Compound & Symmetry & System & expt. & Theory & Result \\
\hline
CsHBr$_2$ & I4/mcm & - & - & HSE06 & a 7.820 Å; length of lattice vector c 9.429 Å; ρ$_{calc}$ 3.383 g cm⁻³; mean nearest-neighbour (NN) spacing 2.221 Å; shortest center-to-vertex distance in the Cs coordination polyhedron 3.787 Å; maximum distance from Cs to its first-shell neighbors 3.787 Å \\
ZrV6Mn2 & C2/m & - & - & PBEsol & Debye temperature Θ$_D$ from the average sound velocity 352.0 K \\
K2MgGeS4 & I-42m & - & - & HSE06 & formation energy -1.13 eV/atom \\
87R-SiC & - & under uniaxial strain of -0.75% in the [1$\bar{1}$00] direction & unstrained SiC (R3m): volume 10.34 Å³/atom (diffraction) & MACE-MPA-0 (machine-learned potential) & V/N 10.5 Å³ per atom \\